Simulation summary

Compound	Symmetry	System	Method	Remark	Result	measured
TiAl$_2$	P6$_4$22	-	HSE	-	density of states within about 0.2 eV of the Fermi level 0.724 states/eV per atom	-
InBPSb	P222$_1$	-	GGA-PBEsol	-	lowest optical phonon at the zone centre (negative if imaginary) -95.06 cm⁻¹	-
Pb3Sn3S4Se2	P3m1	-	DFT-LDA	doubtful: the gap is so narrow that the bands may be inverted	mean electron mass 0.13 m_e	-
Cd5ZnS2Te4	Cm	+1.5% biaxial strain in the (001) plane	r²SCAN	-	calculated band gap 0.9 eV	-
SrAuSi$_2$	Cmcm	-	HSE	-	energy of formation -0.4 eV/atom	-
MgZnO2	Cm	+1.6% biaxial strain in the (001) plane, other dimensions held	r²SCAN+rVV10	-	calculated smallest direct gap 2.246 eV	MgZnO2 (alloy, P63mc): band gap 4.5 eV (film)
Sc$_2$O$_3$	C2/m	-	GGA-PBEsol	-	calculated band gap 3.8 eV	Sc2O3 (Ia-3): band gap 5.7 eV
CrTi$_3$C$_2$N$_2$	P3m1	-	r²SCAN+rVV10	-	density of states within about 0.2 eV of the Fermi level 0.592 states/eV per atom	-
Cs4Ca2Cl4IBr3	Amm2	+1% uniaxial strain along [010]	HSE	-	calculated smallest direct gap 5.442 eV; energy relative to the unstrained cell 0.278 meV/atom; uniaxial stress, positive in tension 0.259 GPa	-
Sr$_2$Au$_3$AlGe$_4$	P-4m2	-	SevenNet-0 (machine-learned potential)	without LO-TO splitting	top optical phonon 226 cm-1	-
FeC$_4$N$_6$	P4$_2$/mnm	-	GGA-PBEsol	-	mean electron mass 1.51 m_e	-
SrCaPd2Ga4Si2	C2	-	HSEsol	-	density of states within about 0.2 eV of the Fermi level 0.223 states/eV per atom	-
ScHfRuIn	P4mm	-	GGA-PBEsol	-	volume 19 Å³/atom	-
ordered Sn$_{0.25}$Ge$_{0.75}$Te	Pmmm	under 1 GPa pressure	GGA-PBEsol	-	volume 27 Å³/atom	-
Ac$_2$Sc$_4$O$_8$IBr	I4/mmm	-	GGA-PBEsol	-	mean electron mass 0.81 m_e	-
Nb$_2$Rh$_2$In	I4/mmm	-	GGA-PBEsol	-	energy of formation -0.3 eV/atom	-
Rb2LiCrI6	P-3m1	-	r²SCAN	-	net moment 0.3 μB/atom	-
MgAlInHfO6	R3	-	WC	-	mean electron mass 0.39 m_e	-
GaF$_3$	R-3c	-	PET-MAD-S 1.6 (machine-learned potential)	-	volume 11 Å³/atom	volume 11.77 Å³/atom (293 K, diffraction)
Cr3GaC2	P63/mmc	-	PET-OMat-S (machine-learned potential)	-	shear modulus (Hill average) 115.8 GPa; Young's modulus (Hill average) 286.1 GPa; elastic constant C11 316.5 GPa; elastic constant C12 94.59 GPa; elastic constant C13 117.8 GPa; elastic constant C33 326.8 GPa	-
Ba$_2$CuNi$_3$P$_8$	P-4m2	-1.2% axial strain in the [110] direction	r²SCAN	-	density of states within about 0.4 eV of the Fermi level 0.313 states/eV per atom; energy relative to the unstrained cell 0.974 meV/atom; uniaxial stress, positive in tension -1.449 GPa	-
TiNi$_2$Ga	P4/mmm	under biaxial strain of +1.6% in the (001) plane	PET-OMat-S (machine-learned potential)	-	energy relative to the unstrained cell 2.879 meV/atom; mean in-plane stress, positive in tension 2.229 GPa	-
V$_4$MnMo$_3$	P4/mmm	ordered, space group P4/mmm, 50% unlike pairs	GGA-PBEsol	-	volume 13 Å³/atom	-
1T-TiTe$_2$	P-3m1	+0.5% axial strain in the [11-20] direction	r²SCAN+D3(BJ)	-	lattice constant a 3.778 Å; lattice constant c 6.547 Å; density 6.199 g/cm³; mean distance to the nearest neighbour 2.759 Å; shortest distance from Te to its first shell of neighbours 2.759 Å; longest distance from Te to its first shell of neighbours 2.763 Å	unstrained TiTe2 (CdI2 type, P-3m1): a = 3.763 Å, density 6.26 g/cm³ (X-ray diffraction)